DFT results

| formula | space group | system | method | remark | result | measured |
|---|---|---|---|---|---|---|
| SnHfO4 | P21/m, #11 | (010)-oriented surface, film thickness 6.9 Å | GGA-PBEsol | - | mean distance to the nearest neighbour 1.989 Å; distance between the film's outermost nuclei 5.796 Å; shortest distance between two atoms 1.942 Å | - |
| Ni2Sc | Fd-3m, #227 | Cu substitutional on Ni, 1/16 substitution | r²SCAN | - | density of states within about 0.4 eV of the Fermi level 0.728 states/eV per atom | - |
| HfO2 | P42/nmc, #137 | neutral Hf vacancy, cell size N_atoms = 24 | LAK | - | net spin moment of the cell 4 μB; largest spin moment on one atom 0.699 μB | - |
| rhombohedral Bi | - | - | PET-OMAD-S (machine-learned potential) | - | volume 34.4 Å³ per atom | volume 35.07 Å³/atom (78 K, diffraction) |
| Ag3Na2Cl5 | C2/m, #12 | (010)-oriented surface, film thickness 7.9 Å | r²SCAN | - | theoretical band gap 2.55 eV | - |
| Co3Mn | Pm-3m, #221 | (111)-oriented surface, film thickness 3.9 Å | vdW-DF-C09 | doubtful | work function 5.06 eV | - |
| CdCl2 | R-3m, #166 | 2D slab, 4 monolayers | vdW-DF-cx | doubtful | hole mass (harmonic mean over directions) 4.472 m_e | - |
| CdMnTe2 | Cm | P substituting for Te (next to 1 Cd and 3 Mn), 1 in 16 | MACE-MPA-0+D3(BJ) (machine-learned potential) | - | substitution energy 0.55 eV | - |